First-principles data

Within r2SCAN+rVV10, CuMgO2 in C2/m is found to have a cell volume per atom of 10 Å^3/atom. Within r2SCAN+rVV10, LaMgHg in P-62m is found to have a cell volume per atom of 27 Å^3/atom. Within r²SCAN, Tb2Ta3Si4 in P21/c is found to have a cell volume per atom of 18 Å^3/atom. Mo8Zn56N in #216 (spin polarisation off) was studied in r²SCAN, where its cell volume per atom equals 14 Å^3/atom. CeNiZn in #189 was studied in r²SCAN, where its cell volume per atom equals 18 Å^3/atom. Within r²SCAN, BiWO2 in #13 is found to have a cell volume per atom of 16 Å^3/atom. Sr15CaSc32O64 in #42 was studied in r²SCAN, where its cell volume per atom equals 13 Å^3/atom. Within r²SCAN, Nb5Ga13 in Cmmm is found to have a cell volume per atom of 16 Å^3/atom. Experimentally, it has a volume of 15.99 Å³/atom (diffraction).